DFT results

crystal	space group	system	functional	remark	result	experimental value
Ga<sub>7</sub>P<sub>5</sub>As<sub>2</sub>	No. 160	-	GFN1-xTB (tight binding)	-	single-crystal elastic constant C44 31.66 GPa; Poisson's ratio from the Hill-averaged bulk and shear moduli 0.273; theoretical Vickers hardness (H<sub>v</sub>, empirical model) 5.318 GPa; longitudinal acoustic velocity (polycrystalline average) 5.239 km s⁻¹; S-wave velocity of the polycrystalline material 2.929 km s⁻¹; θ<sub>D</sub> from the mean sound velocity 341.8 K	-
double perovskite Cs2AgInBr6	Fm-3m	at 4.5 GPa	PBE0	-	theoretical smallest direct gap 1.807 eV	Cs2AgInBr6 (Fm-3m) at ambient pressure: optical gap 2.36 eV (powder, diffuse reflectance)
ordered Sc<sub>0.25</sub>Ga<sub>0.5</sub>Al<sub>0.25</sub>N	No. 6	-	PBEsol	-	hole eff. mass (directional harmonic avg.) 1.380 m₀	-
C14 Laves phase NbFe2	P63/mmc	-1.5% biaxial strain in the (0001) plane	SevenNet-0 (machine-learned potential)	-	strain energy 3.892 meV per atom; average in-plane stress (σ<sub>xx</sub> + σ<sub>yy</sub>)/2 (tensile > 0) -3.298 GPa	-
PdPt<sub>3</sub>Se<sub>3</sub>Te	No. 6	-	MACE-MPA-0 (machine-learned potential)	-	volume per atom 23.4 Å³/atom	-
ZrTiSe4	P2/m	+1.5% biaxial strain in the (100) plane	PBE+D3(BJ)	-	DOS within ~0.2 eV of E<sub>F</sub> 0.196 states/eV per atom; strain energy 3.688 meV per atom; average in-plane stress (σ<sub>xx</sub> + σ<sub>yy</sub>)/2 (tensile > 0) 1.838 GPa	-
TaTiO<sub>4</sub>	No. 65	-	WC	-	DOS within ~0.2 eV of E<sub>F</sub> 0.532 states/eV per atom; near-E<sub>F</sub> spin polarization 50.53 %; maximum site-projected spin moment 0.457 μ_B	-
gadolinium monoxide (GdO)	No. 160	-	PBE	-	volume per atom 19.5 Å³/atom	-
wurtzite silicon carbide	-	started as wurtzite	PBEsol	-	theoretical smallest direct gap 3.858 eV	SiC (3C, F-43m): smallest direct gap 6.0 eV (298 K)
thallium gallium diselenide (TlGaSe<sub>2</sub>)	-	freestanding sheet	PBEsol	doubtful	E<sub>vac</sub> − E<sub>CBM</sub> 4.39 eV	-
Ba<sub>2</sub>SrTi<sub>3</sub>O<sub>9</sub>	No. 65	+0.5% biaxial strain in the (001) plane	rigid-ion Morse (force field)	-	strain energy 0.423 meV per atom; average in-plane stress (σ<sub>xx</sub> + σ<sub>yy</sub>)/2 (tensile > 0) 1.084 GPa	-
Rb<sub>2</sub>NaBiCl<sub>6</sub>	No. 123	+2% biaxial strain in the (001) plane	PBE	-	strain energy 4.109 meV per atom; average in-plane stress (σ<sub>xx</sub> + σ<sub>yy</sub>)/2 (tensile > 0) 1.003 GPa	-